Calculated properties

| formula | space group | system | theory | result | experiment |
|---|---|---|---|---|---|
| SrGaTaO5 | C2/c, #15 | - | DFT (PBEsol) | directional harmonic mean hole mass ⟨1/mh*⟩⁻¹ 2.492 mₑ; Voigt–Reuss–Hill shear modulus 49.27 GPa; Young's modulus E in the Hill approximation 129.0 GPa; Hill-averaged Poisson ratio 0.309; longitudinal sound velocity vl (polycrystalline) 5.289 km/s | - |
| Fe2Sb3 | R-3c, #167 | - | hybrid DFT (HSE06) | DOS within ~0.2 eV of EF 0.296 states/eV per atom; spin polarisation of the electronic states near the Fermi level 16.02 %; maximum atom-resolved spin moment 3.067 μ_B | - |
| Ba3Cu6SiGe2 | C2/m | +0.75% biaxial strain in the (001) plane | DFT (PBEsol) | DOS within ~0.4 eV of EF 0.432 states/eV per atom; half-trace of the in-plane stress tensor (compression negative) 1.416 GPa | - |
| SrMnSn | P4/nmm | at 1.5 GPa | DFT (PBEsol) | cell volume per atom 25.4 Å³/atom | SrMnSn (P4/nmm) at ambient pressure: volume 27.89 Å³/atom (diffraction) |